According to HSE06, CoAlH6 in R-3 has a calculated Eg (direct) of 3.74 eV.

According to HSE06, SrHfN2 in P4/nmm has a calculated E_gap of 2.60 eV.

At the r²SCAN level, hafnium(IV) selenide (HfSe2) in P42/mnm shows a cell volume per atom of 26.0 Å³ per atom.

According to r2SCAN+rVV10, Eu(OCN)2 in Fdd2 has a net spin moment of 1.00 μB per atom.

According to r2SCAN+rVV10, Cs3FeBr5 in I4/mcm (remark: the magnetic order is undecided) has a maximum local magnetic moment of 3.42 μB, a magnetisation μ0M of 0.14 T and a ferromagnetic stabilization energy relative to the lowest competing magnetic order of 0.0 meV per magnetic atom.

According to r²SCAN, Ni2CoSi in F-43m has a formation energy of -0.28 eV per atom.

At the r2SCAN+D4 level, chlorocyanogen (CNCl) in R3m shows a net spin moment of 0.00 μB per atom.

At the HSE06 level, MnO in I-4m2 shows a net spin moment of 0.00 μB per atom.

At the r2SCAN+rVV10 level, BiZnO2Br in P4mm shows a cell volume per atom of 18.8 Å³ per atom.

According to r²SCAN, Na4SrP2 in R-3m has a formation energy of -0.65 eV per atom.

According to r2SCAN+D4, I-aurous bromide has a cell volume per atom of 28.4 Å³ per atom. When it is measured, the volume is 27.85 Å³/atom (diffraction).

According to PBEsol+U+V, CuMnWS4 in P-42c (element: Mn) has an average U value from linear response theory of 6.10 eV, a mean extended Hubbard parameter V for metal–ligand pairs (linear response) of 0.47 eV and a d-state share of the valence band edge calculated with PBEsol+U+V of 54 %.

According to PBE, ZrB in P-6m2 (no spin) has a formation energy of -0.74 eV per atom.

According to r2SCAN+rVV10, CsKSe in F-43m has a formation energy of -1.25 eV per atom.

At the r²SCAN level, FeTiN2 in R-3m shows a cell volume per atom of 9.5 Å³ per atom.

According to r2SCAN+rVV10, LiScTe2 in R-3m has a cell volume per atom of 25.8 Å³ per atom.

At the r2SCAN+U level, Fe15Si8O32 in C2/m (remark: the magnetic order is undecided) shows a net spin moment of 0.98 μB per atom.

According to r2SCAN+U, Ar2SrMoF6 in Fm-3m has a calculated E_gap of 1.98 eV.

At the r²SCAN level, MgCrN2 in Pna21 shows a ρ of 3.72 g cm⁻³, an energy relative to competing phases of 55 meV/atom, a cohesive energy of 4.51 eV per atom and a density of states at the Fermi level of 0.11 per eV per atom.

At the r2SCAN+rVV10 level, Rb3SiS3 in C2/m shows a ρ of 3.03 g cm⁻³, an energy relative to competing phases of -13 meV/atom and a cohesive energy of 3.71 eV per atom.

At the r²SCAN level, CuTeCl6 in C2 shows a ρ of 2.99 g cm⁻³, an energy relative to competing phases of 45 meV/atom and a cohesive energy of 2.44 eV per atom.

According to r²SCAN, ZrFeH4 in Cmc21 has a cell volume per atom of 7.2 Å³ per atom.

According to r²SCAN, Rb2CuTaS4 in Fddd has a G-modulus of 9 GPa and a Young's modulus of 24 GPa.

According to r²SCAN, Pd4AuHg2Sn in P4/mmm has a cell volume per atom of 17.2 Å³ per atom.

According to PBE, Cs2YScO4 in Cmc21 has a net spin moment of 0.00 μB per atom.

According to r2SCAN+U+rVV10, TiIBr2 in C2/m has a net spin moment of 0.00 μB per atom.

According to PBEsol, CaLuPd6Ge in R3m has a ρ of 9.87 g cm⁻³ and a density of states at the Fermi level of 0.25 per eV per atom.

According to HSE06, LuBiF6 in P312 has a calculated Eg (direct) of 6.66 eV, a ρ of 4.05 g cm⁻³ and an energy relative to competing phases of 159 meV/atom.

According to HSE06, LiZnBO3 in Cc has a net spin moment of 0.00 μB per atom.

At the r²SCAN level, thallous molybdate (Tl2MoO4) in C2 shows a cell volume per atom of 19.5 Å³ per atom. As measured, Tl2MoO4 (P-3m1) has a volume of 19.68 Å³/atom (350 K, diffraction).

At the r²SCAN level, LiIrTe2 in P-3m1 shows a bulk modulus of 54 GPa.

According to r²SCAN, Tl2MnFe2S5 in Imm2 has a formation energy of -0.62 eV per atom.